Computed values

Compound & Space group & Case & measured & Method & Remark & Result \\
\hline
MnIrPt2 & P4/mmm & - & - & r2SCAN & not the ground state & mean atomic volume 14.6 Å3/atom \\
CrP & P6$_{3}$/mmc & - & - & vdW-DF2 & - & density of states within about 0.4 eV of the Fermi energy 0.596 states/eV per atom \\
sphalerite-type CdSe & - & - & CdSe (F-43m): Young's modulus 53 GPa (film, on GaSb (211)B substrate, nanoindentation); CdSe (P63mc): shear modulus 15.3 GPa, Poisson's ratio 0.37 & r2SCAN & - & polycrystalline shear modulus in the Voigt-Reuss-Hill approximation 15.30 GPa; E$_{VRH}$ 41.80 GPa; elastic stiffness coefficient c$_{11}$ 63.48 GPa; elastic stiffness coefficient c$_{12}$ 46.49 GPa; elastic stiffness coefficient c$_{44}$ 22.67 GPa; ν$_{VRH}$ 0.366 \\
MgSnSi$_{2}$O$_{6}$ & - & freestanding sheet, bilayer, parallel stacking, Sn over Si & - & MACE-MPA-0+D3(BJ) (machine-learned potential) & - & interlayer binding energy E$_{b}$ of the two sheets 0.340 J/m2 \\
Hf$_{2}$ZnN & Cmcm & - & - & LDA & - & density of states within about 0.4 eV of the Fermi energy 0.406 states/eV per atom \\
Ba$_{2}$SrMgS$_{4}$ & P2/m & - & - & HSE06 & - & length of lattice vector a 7.367 Å; cell length b 4.269 Å; length of lattice vector c 7.397 Å; calculated density 3.895 g/cc; mean nearest-neighbor separation 2.924 Å; conventional unit cell angle β 109.4 ° \\
TiCoPtAl & Pmma & - & - & LAK & - & theoretical bandgap energy 0.00 eV \\
TaVSi4 & P4/mmm & 1 + 1 superlattice & - & PBEsol & - & mean atomic volume 13.5 Å3/atom \\
KO & Cmce & - & - & PBEsol & - & median of the energy distribution of optical transitions 9.384 eV \\
CoNi & P4/mmm & (3,3) superlattice & Co0.5Ni0.5 (alloy, Fm-3m): magnetic anisotropy constant -0.0108 MJ/m³ (293 K, K1; composition in %); CoNi (alloy, Fm-3m): ordered moment 1.8 μB (for Co, neutron diffuse scattering) & PBEsol & - & density of states within about 0.4 eV of the Fermi energy 1.250 states/eV per atom; degree of spin polarisation around E$_{F}$ -60.08 %; largest atomic spin magnetic moment 1.634 μB; E$_{MCA}$ (positive: easy axis, negative: easy plane) -0.005 meV atom⁻¹; K$_{u}$ -0.076 MJ/m³; m$_{L}$ (most magnetic element) 0.067 μB \\
CuAgAlFeS$_{4}$ & P2 & (2,2) superlattice & - & N12-SX & not the ground state & net magnetic moment μ 0.62 Bohr magnetons per atom \\
YAgGe & P6$_{3}$/mmc & - & - & HSE06 & - & formation enthalpy -0.67 eV per atom \\
La$_{2}$NiPtCu$_{4}$ & Pm & (1,1) superlattice & - & HSE06 & - & theoretical bandgap energy 0.00 eV \\
Nb$_{3}$Rh & Pm-3n & - & volume 16.73 Å³/atom (diffraction) & r²SCAN+rVV10 & - & mean atomic volume 16.9 Å3/atom \\
AlGaTe$_{3}$ & Imm2 & (1,1) superlattice & - & PET-OMat-S (machine-learned potential) & - & ω$_{max}$(Γ) of the simulation cell 363.5 cm^-1 \\
In$_{3}$GaTe$_{2}$S$_{2}$ & Pm & - & - & MN12-SX & - & theoretical bandgap energy 1.31 eV \\
LaAlTeSe & Pm & 1 + 1 superlattice & - & PET-OMAD-S (machine-learned potential) & - & formation enthalpy -1.12 eV per atom \\
BaFeCoP2 & I-4m2 & - & - & HSE06 & - & mean atomic volume 17.3 Å3/atom \\
TaAs & Pnma & - & - & HSE06 & - & mean atomic volume 17.6 Å3/atom \\
Zn$_{4}$S$_{2}$SeTe & I-4 & - & - & WC & - & mean atomic volume 21.9 Å3/atom \\
CaRu$_{2}$Ni$_{3}$ & P6/mmm & - & - & OFR2 & - & net magnetic moment μ 0.51 Bohr magnetons per atom \\
Sr$_{2}$Fe$_{2}$Bi$_{2}$N & C2/m & - & - & HSE06 & not the ground state; doubtful: the cells may be in different spin or electronic states, so their differences needn't come from the stated change & density of states within about 0.4 eV of the Fermi energy 0.285 states/eV per atom \\
Cd2HfAlPd4 & P4/mmm & 1 + 1 superlattice & - & vdW-DF2 & doubtful: it includes the strain energy of another functional's geometry & formation enthalpy -0.44 eV per atom \\
HfTiZr$_{2}$Ta$_{4}$Ge$_{4}$ & P4mm & (2,2) superlattice & - & PBEsol & - & density of states within about 0.4 eV of the Fermi energy 0.514 states/eV per atom \\